Crystal & Space group & System & Functional & Remark & Result & experiment \\
\hline
barium lanthanum niobium oxide (Ba$_{2}$LaNbO$_{6}$) & Fm-3m & - & PBE0 & - & calculated band gap E$_{g}$ 5.16 eV & - \\
KTaO3 & Pm-3m & -1.6% biaxial strain in the (001) plane & revPBE & - & calculated band gap E$_{g}$ 2.29 eV & unstrained KTaO3 (perovskite, cubic, Pm-3m): band gap = 3.65 eV (77 K, second of two analyses, Faraday effect) \\
scandium indium gallium oxide (ScIn$_{2}$GaO$_{6}$) & P-6m2 & - & MACE-MPA-0 (machine-learned potential) & - & cell volume per atom 12.6 A^3/atom & - \\
rock-salt LaTe & - & - & LDA & - & volumetric mass density 6.934 g/cc; average nearest-neighbour interatomic distance 3.172 angstrom; lattice parameter along the a axis 6.344 angstrom; ⟨d⟩ from the Te site to its 6 NNs 3.172 angstrom & density = 6.68 g/cm³ (cubic, theoretical density), a = 6.409 Å (NaCl type) \\
SiO2 & I41/amd & at 1.5 GPa & BKS (force field) & - & cell volume per atom 8.2 A^3/atom & SiO2 (P3121) at ambient pressure: volume = 12.58 Å³/atom (diffraction) \\
BiSbSe$_{3}$ & Immm & - & r2SCAN & - & ΔH$_{f}$ -0.06 eV atom⁻¹ & - \\
platinum palladium silicide (PtPd$_{3}$Si$_{4}$) & P4mm & - & r2SCAN & - & electronic DOS in a window of about ±0.2 eV centered on the Fermi energy 0.219 states/eV per atom & - \\
vanadium manganese indium oxide (V$_{2}$Mn$_{2}$InO$_{10}$) & C2/m & - & r2SCAN & - & maximum local spin moment 3.310 μB & - \\
Al$_{2}$AsGa$_{4}$P$_{5}$ & Cm & -2% biaxial strain in the (001) plane & PBE & - & calculated band gap E$_{g}$ 1.28 eV & - \\
zirconium tungsten titanium selenide (Zr$_{2}$WTiSe$_{8}$) & - & isolated sheet & PBEsol & - & WF 5.05 eV & - \\
titanium selenide (Ti$_{2}$Se) & P-3m1 & - & SevenNet-0 (machine-learned potential) & - & ΔH$_{f}$ -0.72 eV atom⁻¹ & - \\
manganese platinum antimonide (MnPtSb) & F-43m & - & PBEsol & - & net magnetization 1.35 μ_B/atom & saturation moment per atom = 1.33 μB (C1_b half-Heusler) \\
sodium lithium hydride (NaLiH$_{2}$) & P4/mmm & +1% biaxial strain in the (001) plane & PBE & - & electron effective mass m* 0.47 m₀ & - \\
α-SnCN$_{2}$H$_{5}$I$_{3}$ & Amm2 & +3% uniaxial strain along [010] & r2SCAN & - & electron effective mass m* 0.19 m₀ & - \\
lead cadmium telluride (PbCdTe$_{2}$) & Pmn2$_{1}$ & - & rev-vdW-DF2 & doubtful & electron effective mass m* 0.60 m₀ & - \\
stannite-type Cu$_{2}$HgSiTe$_{4}$ & - & -0.75% uniaxial strain along [110] & PW91 & - & cell volume per atom 28.7 A^3/atom & - \\
Sn-Pb compound SnPb$_{3}$ & P-4m2 & on the lattice of GePb3 & SCAN & doubtful & average band velocity magnitude at E$_{F}$ 6.882 10⁵ m/s & - \\
O$_{9}$TeW$_{2}$ & Imma & Imma order with 67% unlike pairs & PET-OMat-S (machine-learned potential) & - & cell volume per atom 15.4 A^3/atom & - \\
Br$_{2}$CoS$_{2}$V & - & isolated sheet, +0.75% biaxial strain in its plane & RPBE & - & calculated band gap E$_{g}$ 0.00 eV & - \\
hafnium zirconium oxide (HfZrO$_{4}$) & Cmmm & - & HSE06@PBE & - & calculated band gap E$_{g}$ 5.71 eV & - \\
barium zirconium tin oxide (Ba$_{2}$ZrSnO$_{6}$) & P4/mmm & -3% uniaxial strain along [001] & PBE & - & m$_{h}$* (harmonic average over directions) 1.117 m₀ & - \\
TaNbC2 & R-3m & +3.6% biaxial strain in the (0001) plane & PBE & - & lattice parameter along the a axis 3.282 angstrom; lattice parameter c 15.15 angstrom; volumetric mass density 10.50 g/cc; average nearest-neighbour interatomic distance 2.272 angstrom; shortest Ta–neighbor distance in the first coordination shell 2.267 angstrom; first-shell Ta bond distance (max.) 2.267 angstrom & - \\
B2 TiPt & Pm-3m & - & PBE & - & lattice parameter along the a axis 3.178 angstrom; volumetric mass density 12.57 g/cc; average nearest-neighbour interatomic distance 2.752 angstrom; shortest interatomic distance involving Pt 2.752 angstrom & a = 3.192 Å (diffraction) \\
NbSeTe & P-6m2 & - & vdW-DF2 & - & lowest q = 0 optical phonon frequency ν$_{opt}$ (minus sign if imaginary) 23.82 cm^-1 & - \\
α-quartz GeO$_{2}$ & - & - & PBE & - & electron effective mass m* 0.42 m₀ & - \\
KSn2 & Fd-3m & on the lattice of KBi2 & TPSS & - & calculated band gap E$_{g}$ 0.00 eV & - \\
platinum palladium silicide (PtPdSi) & F-43m & -3% uniaxial strain along [001] & r2SCAN & - & lowest q = 0 optical phonon frequency ν$_{opt}$ (minus sign if imaginary) 169.3 cm^-1 & - \\
iridium cobalt nickel silicide (IrCoNi$_{2}$Si$_{4}$) & Pm & - & PBEsol & - & cell volume per atom 12.4 A^3/atom & - \\
hcp Cu & - & +3% uniaxial strain along [11-20] & r2SCAN & - & cell volume per atom 11.7 A^3/atom & unstrained Cu (Fm-3m): volume = 11.60 Å³/atom (diffraction) \\
KSnAs & P63/mmc & - & LDA & doubtful & electronic DOS in a window of about ±0.2 eV centered on the Fermi energy 0.507 states/eV per atom & - \\
strontium copper chromium oxide (Sr$_{2}$Cu$_{2}$CrO$_{5}$) & Immm & - & PBE+U & - & ΔH$_{f}$ -1.96 eV atom⁻¹ & - \\
sodium yttrium zirconium oxide (NaYZr$_{2}$O$_{6}$) & Amm2 & started as Amm2 & HSE06@PBE & - & calculated band gap E$_{g}$ 4.94 eV & - \\